formula	symmetry	case	experimental value	functional	remark	result
MgY2HfO6	R-3	-	-	SevenNet-l3i5 (machine-learned potential)	-	GH 61.91 GPa; E_VRH 153.9 GPa; elastic constant C11 289.6 GPa; elastic constant C12 115.4 GPa; elastic constant C13 29.78 GPa; elastic constant C33 108.9 GPa
TaCu5	P-62m	-	-	PET-OMat-S (machine-learned potential)	-	GH 57.93 GPa; E_VRH 154.5 GPa; elastic constant C11 257.5 GPa; elastic constant C12 131.5 GPa; elastic constant C13 90.42 GPa; elastic constant C33 253.3 GPa
InBi2S4	Pbam	-	-	MACE-MPA-0 (machine-learned potential)	doubtful: it relaxed to a cell whose proportions differ from the given one's by over 8%	GH 8.23 GPa; E_VRH 19.70 GPa; ν (Hill average) 0.197; polycrystalline longitudinal sound velocity 1.932 km s⁻¹; transverse elastic wave velocity in the polycrystal 1.187 km s⁻¹; Debye temperature derived from elastic moduli 130.2 K
LaRu2In2B	P4/mmm	-	-	PET-OMat-S (machine-learned potential)	-	GH 78.31 GPa; E_VRH 193.3 GPa; elastic constant C11 267.2 GPa; elastic constant C12 61.21 GPa; elastic constant C13 62.49 GPa; elastic constant C33 194.1 GPa
Ga4AlBAs6	P3m1	on the lattice of Ga4AlBP6	-	PET-OMat-S (machine-learned potential)	-	GH 39.96 GPa; E_VRH 107.9 GPa; elastic constant C11 179.6 GPa; elastic constant C12 90.70 GPa; elastic constant C13 82.08 GPa; elastic constant C33 216.3 GPa
FePd5	Cmmm	-	-	PET-OMat-S (machine-learned potential)	-	GH 58.76 GPa; E_VRH 154.8 GPa; ν (Hill average) 0.317; polycrystalline longitudinal sound velocity 4.479 km s⁻¹; transverse elastic wave velocity in the polycrystal 2.317 km s⁻¹; Debye temperature derived from elastic moduli 314.1 K
CrSbO4	Cmmm	-	-	CHGNet 0.3.0 (machine-learned potential)	-	GH 61.19 GPa; E_VRH 163.1 GPa; ν (Hill average) 0.333; polycrystalline longitudinal sound velocity 6.472 km s⁻¹; transverse elastic wave velocity in the polycrystal 3.240 km s⁻¹; Debye temperature derived from elastic moduli 482.4 K
MnCoZrSi2	I-4m2	-	-	PBEsol	-	GH 67.69 GPa; E_VRH 181.1 GPa; elastic constant C11 257.2 GPa; elastic constant C12 153.1 GPa; elastic constant C13 162.0 GPa; elastic constant C33 213.5 GPa
PtPd3P	C2/m	-	-	PET-MAD-S 1.6 (machine-learned potential)	-	GH 41.11 GPa; E_VRH 113.7 GPa; ν (Hill average) 0.383; polycrystalline longitudinal sound velocity 4.260 km s⁻¹; transverse elastic wave velocity in the polycrystal 1.857 km s⁻¹; Debye temperature derived from elastic moduli 252.1 K
MoNi2	P6/mmm	-	-	MACE-MPA-0 (machine-learned potential)	-	GH 92.02 GPa; E_VRH 246.9 GPa; elastic constant C11 384.9 GPa; elastic constant C12 186.0 GPa; elastic constant C13 162.3 GPa; elastic constant C33 575.6 GPa
Ag3Cd2SbO6	C2/m	using the Ag3Cd2BiO6 cell parameters	-	MACE-MPA-0 (machine-learned potential)	-	GH 26.09 GPa; E_VRH 70.16 GPa; ν (Hill average) 0.345; polycrystalline longitudinal sound velocity 4.158 km s⁻¹; transverse elastic wave velocity in the polycrystal 2.024 km s⁻¹; Debye temperature derived from elastic moduli 265.1 K
Mn2Se3	P21/m	-	-	MACE-MPA-0 (machine-learned potential)	-	GH 19.13 GPa; E_VRH 48.72 GPa; ν (Hill average) 0.274; polycrystalline longitudinal sound velocity 3.352 km s⁻¹; transverse elastic wave velocity in the polycrystal 1.872 km s⁻¹; Debye temperature derived from elastic moduli 224.5 K
Ag2CdSiS4	I-42m	-	-	PET-MAD-S 1.6 (machine-learned potential)	-	GH 16.80 GPa; E_VRH 46.09 GPa; elastic constant C11 73.27 GPa; elastic constant C12 54.07 GPa; elastic constant C13 51.38 GPa; elastic constant C33 78.63 GPa
Nb2PdTe4	C2/m	-	-	PET-MAD-S 1.6 (machine-learned potential)	-	GH 29.40 GPa; E_VRH 77.72 GPa; ν (Hill average) 0.322; polycrystalline longitudinal sound velocity 3.770 km s⁻¹; transverse elastic wave velocity in the polycrystal 1.934 km s⁻¹; Debye temperature derived from elastic moduli 222.9 K
Ru2NiSn3	Cmmm	using the Fe2NiSn3 cell parameters	-	PET-OMat-S (machine-learned potential)	-	GH 58.77 GPa; E_VRH 159.0 GPa; ν (Hill average) 0.352; polycrystalline longitudinal sound velocity 5.176 km s⁻¹; transverse elastic wave velocity in the polycrystal 2.471 km s⁻¹; Debye temperature derived from elastic moduli 317.3 K
L12 Ni3Ge	-	using the Mn3Ge cell parameters	unstrained Ni3Ge (L12, Pm-3m): C12 = 143 GPa, C44 = 103 GPa; unstrained Ni3Ge (Pm-3m): C11 = 263 GPa (single crystal)	PET-OMat-S (machine-learned potential)	-	GH 66.25 GPa; E_VRH 170.5 GPa; elastic constant C11 201.3 GPa; elastic constant C12 99.26 GPa; elastic constant C44 78.92 GPa; ν (Hill average) 0.287